Simulation summary

Mo2WSi6 [C222] by PBEsol+DMFT -> largest screened d-shell local moment in the paramagnetic phase 0.000 Bohr magnetons, max. d-shell μ_inst 1.674 Bohr magnetons
LuAl [Pm-3m], +1.6% uniaxial strain along [001], other dimensions held by PBEsol -> DOS within ~0.2 eV of E_F 0.416 states/eV per atom, average Fermi velocity 6.374 10⁵ m/s, strain energy E_s 1.394 meV/atom, axial stress under uniaxial loading (tensile positive) 1.323 GPa
CaBeSbH [P3m1] by LDA -> hole effective mass (harmonic mean over directions) 0.798 m0
ScCu2 [P6/mmm], in the ScZn2 lattice by HSE06 -> DOS within ~0.2 eV of E_F 0.573 states/eV per atom, average Fermi velocity 5.722 10⁵ m/s
TaSi2 [P4/nmm], in the TaGe2 lattice by PBEsol -> DOS within ~0.2 eV of E_F 0.442 states/eV per atom, polarization-averaged intraband plasma energy 4.079 eV, ħω_p,ab 4.485 eV, c-axis Drude plasma frequency 3.111 eV, direction-averaged resistivity scaling figure of merit (ρ_0λ) 14.78 10⁻¹⁶ Ω m², ab-plane ρ × λ 12.37 10⁻¹⁶ Ω m² [experimental value: unstrained TaSi2 (P6222): plasma energy 2.6 eV (optical), plasma energy 3.45 eV (optical)]
KNaBaSn [F-43m] by PET-OMat-S (machine-learned potential) -> minimum optical phonon frequency ω_min at the Γ point (imaginary modes negative) 78.54 cm^-1
In2Ga2AsP3 [P3m1] by HSE06 -> theoretical smallest direct gap 0.842 eV
fluorite-type NiSi2, -1.5% (110) biaxial strain by r²SCAN+rVV10 -> DOS within ~0.2 eV of E_F 0.270 states/eV per atom, average Fermi velocity 6.411 10⁵ m/s, polarization-averaged intraband plasma energy 5.377 eV, direction-averaged resistivity scaling figure of merit (ρ_0λ) 13.54 10⁻¹⁶ Ω m², strain energy E_s 5.666 meV/atom, mean biaxial stress (tension positive) -4.567 GPa [experimental value: unstrained NiSi2 (Fm-3m): plasma energy 4.6 eV (Drude fit to optical constants)]